First-principles data

K₃NaSn₃Se₈ (space group No. 125) by DFT-r2SCAN → atomic volume 31 Å3/atom
beta-MnB by DFT-PBEsol → atomic volume 8 Å3/atom [lab value: volume 8.58 Å³/atom (diffraction)]
Lu2O3 (space group Ia-3) by optB88-vdW → atomic volume 14 Å3/atom [lab value: volume 14.04 Å³/atom (diffraction)]
ScNi (space group No. 221) by vdW-DF3-opt2 → atomic volume 15 Å3/atom [lab value: volume 15.94 Å³/atom (diffraction)]
Cu2CoSnS4 (space group I-42m) by PBE+U → atomic volume 20 Å3/atom [lab value: volume 19.63 Å³/atom (diffraction)]
ScAlO₃ perovskite by DFT-PBEsol → atomic volume 9 Å3/atom [lab value: volume 9.30 Å³/atom (283 K, diffraction)]
alpha-Ta₅Si₃ by optB88-vdW → atomic volume 16 Å3/atom [lab value: volume 15.44 Å³/atom (diffraction)]
Pd₂Si (space group No. 189) by r2SCAN+D3 → atomic volume 14 Å3/atom [lab value: volume 13.94 Å³/atom (diffraction)]
LuCd₄O(BO₃)₃ (space group No. 8) by AM05 → atomic volume 12 Å3/atom [lab value: volume 11.77 Å³/atom (293 K, diffraction)]
C14 TiMn₂ by PET-OMat (a learned potential that was trained on PBE), at its own relaxed structure and not DFT's → atomic volume 13 Å3/atom [lab value: volume 13.27 Å³/atom (diffraction)]
NaCl-type ThN by DFT-PBE → atomic volume 17 Å3/atom [lab value: volume 17.07 Å³/atom (diffraction)]
β-Mo₂N by SCAN → atomic volume 12 Å3/atom [lab value: volume 11.76 Å³/atom (diffraction)]